Calculated properties

MoTiSeTe₃, 2D form, with the lattice vectors of WMoSeTe₃
functional: DFT-HSE06
theoretical band gap: 0.0 eV

Mg4ZnO5 [I4/mmm]
functional: DFT-PBE
lowest optical phonon at the zone centre (negative if imaginary): 130.9 cm⁻¹

beta-NaS, P = 4 GPa
functional: DFT-PBE
change in volume: -11.43 %

CdMgSSe [R3m]
functional: DFT-PBE
remark: doubtful: it includes the strain energy of another functional's geometry
energy of formation: -0.9 eV per atom

InAlP2 [P-4m2], +1% uniaxial strain along [001]
functional: GW (G0W0 from PBE)
theoretical band gap: 2.2 eV
experimental value: Al0.5In0.5P (alloy, F-43m): smallest direct gap = 2.69 eV (film, 5 K)

Al2PAs [R-3m]
functional: MACE-MPA-0 (machine-learned potential)
shear modulus (Hill average): 43.21 GPa
Young's modulus (Hill average): 112.3 GPa
elastic constant C11: 150.0 GPa
elastic constant C12: 64.30 GPa
elastic constant C13: 68.00 GPa
elastic constant C33: 140.3 GPa

fluorite-type SrCl₂
functional: HSE06@PBE
theoretical smallest direct gap: 6.826 eV
experimental value: band gap = 7.5 eV (Cl K and L2)

Ge₃Sn [Cm]
functional: DFT-PBE
remark: doubtful
shear modulus (Hill average): 34.18 GPa
Young's modulus (Hill average): 83.74 GPa
Poisson's ratio (Hill average): 0.225
Vickers hardness (empirical estimate): 5.162 GPa
longitudinal speed of sound in a polycrystal: 4.306 km/s
transverse speed of sound in a polycrystal: 2.565 km/s

Mo2SeTe3 [P3m1]
functional: rev-vdW-DF2
lattice constant a: 3.476 Å
lattice constant c: 13.79 Å
density: 7.522 g/cm³
mean distance to the nearest neighbour: 2.672 Å

NbTiN₂ [P4/mmm], (001) biaxial strain, ε = +1.5%
functional: DFT-PBE
theoretical band gap: 0.0 eV

SnPt2S6 [P-3m1], -2% biaxial strain in the (0001) plane
functional: PBE+D3(BJ)
theoretical band gap: 0.4 eV

PtMoTi₂Si₄ [Pm], P = 4 GPa
functional: DFT-r2SCAN
volume: 15 Å³ per atom